Q: What does r²SCAN give for La3 Sb1 Se4 Sr1 (space group P2$_1$/m, No. 11)?
A: The mean atomic volume is 31 Å³/atom.

Q: What does r²SCAN give for Ga2 Ge1 Mg1 Mo2 O10 (space group P2/c, No. 13)?
A: The mean atomic volume is 11 Å³/atom.

Task: estimate the r²SCAN+rVV10 result for WSe3 (space group P63/mcm).
Answer: mean atomic volume 24 Å³/atom

Q: What does r²SCAN give for B2 Ti3 (space group Cmmm, No. 65)?
A: The mean atomic volume is 13 Å³/atom.

Task: estimate the r²SCAN+rVV10 result for F6 Se1 Zn1 (space group P$\bar{1}$, No. 2).
Answer: mean atomic volume 15 Å³/atom

Task: estimate the r²SCAN result for CoAlB (space group I-4m2).
Answer: mean atomic volume 10 Å³/atom

Task: estimate the r²SCAN+rVV10 result for Br2 Cl4 Sr1 (space group Cmce, No. 64).
Answer: mean atomic volume 28 Å³/atom

Task: estimate the r²SCAN result for Ti4Cr2InSn (space group P-4m2).
Answer: mean atomic volume 17 Å³/atom

Q: What does r²SCAN+rVV10 give for Br2 I2 Pt1 (space group Cmmm, No. 65)?
A: The mean atomic volume is 30 Å³/atom.

Q: What does r²SCAN+rVV10 give for Fe9 Ge4 Mn4 Nb4 Os3 (space group R3, No. 146)?
A: The mean atomic volume is 14 Å³/atom.

Q: What does r²SCAN+rVV10 give for CuHgSbSe3 (space group Cc)?
A: The mean atomic volume is 24 Å³/atom.

Task: estimate the r²SCAN+U result for Cu1 Mn1 O5 Y2 (space group Pmn2$_1$, No. 31).
Answer: mean atomic volume 14 Å³/atom

Q: What does r²SCAN give for PdHf2O6 (space group P-31c)?
A: The mean atomic volume is 12 Å³/atom.

Task: estimate the r²SCAN result for Bi2SnO6 (space group P-1).
Answer: mean atomic volume 14 Å³/atom

Task: estimate the r²SCAN+rVV10 result for O2 Si1 (space group P3$_1$21, No. 152).
Answer: mean atomic volume 12 Å³/atom
Experimentally, O2 Si1 (P3121) has a volume of 12.54 Å³/atom (diffraction).

Q: What does r²SCAN give for O6 V5 (space group P$\bar{1}$, No. 2)?
A: The mean atomic volume is 10 Å³/atom.